When CaZn5 [P6/mmm] is calculated with GGA-PBE, the density of states within about 0.2 eV of the Fermi level is 0.328 states/eV per atom.
When trigonal AlAs3BGa [P3m1, trigonal] is calculated with GGA-PBEsol (remark: doubtful: the gap is so narrow that the bands may be inverted), the hole mass (harmonic mean over directions) is 0.137 m_e.
When TiTaW2 [P4mm] is calculated with AM05, the calculated band gap is 0.0 eV.
In the lab, CsCl (CsCl type, Pm-3m) shows a longitudinal speed of sound of 2.82 km/s (286 K, Hill average from single-crystal constants, ultrasonic pulse). In the lab, CsCl (Pm-3m) shows a shear modulus of 10.1 GPa (298 K, Hill average of single-crystal elastic constants, ultrasonic). In the lab, CsCl (cubic, Pm-3m) shows a Young's modulus of 25 GPa (293 K, polycrystal average from single-crystal data) and a Poisson's ratio of 0.27 (293 K, polycrystal average from single-crystal data). We ran GGA-PBE on rocksalt caesium chloride [Fm-3m, cubic] and found that its shear modulus (Hill average) is 6.07 GPa, its Young's modulus (Hill average) is 15.65 GPa, its energy relative to the CsCl type structure is -47.33 meV/atom, its Poisson's ratio (Hill average) is 0.288 and its longitudinal speed of sound in a polycrystal is 2.538 km/s.
We ran GGA-PBEsol on tetragonal Al2NbRu3 [P4/mmm, tetragonal] and found that its lowest optical phonon at the zone centre (negative if imaginary) is 99.03 cm⁻¹, its resistivity from phonons at 300 K (in the basal plane) is 9.781 μΩ cm, its resistivity from phonons at 300 K (along c) is 10.10 μΩ cm, its electron-phonon coupling constant λ is 0.218 and its electrons' mean free path at 300 K is 14.51 nm.
We ran TPSS on B2 AuMg and found that its density of states within about 0.4 eV of the Fermi level is 0.282 states/eV per atom.
When hexagonal beryllium (Be) [P63/mmc, hexagonal] is calculated with LDA, the density of states within about 0.2 eV of the Fermi level is 0.059 states/eV per atom, the Drude plasma energy (mean over directions) is 5.597 eV, the Drude plasma energy (in the basal plane) is 5.992 eV, the Drude plasma energy (along c) is 4.709 eV, the resistivity times mean free path, ρλ (mean over directions) is 19.65 10⁻¹⁶ Ω m² and the resistivity times mean free path, ρλ (in the basal plane) is 17.61 10⁻¹⁶ Ω m².
When unstrained AuIn2 (Fm-3m) is measured, the resistivity is 8 μΩ cm (295 K, quoted from Jan et al.). When cubic AuIn2 [Fm-3m, cubic] (ε_[001] = +1%, uniaxial) is calculated with r²SCAN, the resistivity at 300 K is 8 μΩ cm.
We ran GGA-PBEsol on trigonal B2GaP3 [P3m1, trigonal] and found that its shear modulus (Hill average) is 85.88 GPa, its Young's modulus (Hill average) is 209.1 GPa, its elastic constant C11 is 227.8 GPa, its elastic constant C12 is 55.55 GPa, its elastic constant C13 is 60.29 GPa and its elastic constant C33 is 314.7 GPa.
In experiments on unstrained GaN (2H, P63mc), the band gap is 3.4 eV. We ran GW (G0W0 from PBE) on gallium mononitride (GaN) (ε_[0001] = -3%, uniaxial) and found that its calculated band gap is 3.2 eV.
Experimentally, Li3Bi (Fm-3m) has a density of 5.03 g/cm³ (cubic, X-ray) and a = 6.722 Å (Fe3Si type). We ran r²SCAN on cubic trilithium bismuthide and found that its density is 5.116 g/cm³, its mean distance to the nearest neighbour is 2.893 Å, its lattice constant a is 6.682 Å and its mean distance from Bi to its 8 nearest neighbours is 2.893 Å.
We ran GGA-PBEsol on cubic ordered HgTe0.75S0.25 [P-43m, cubic] and found that its elastic Debye temperature is 127.5 K.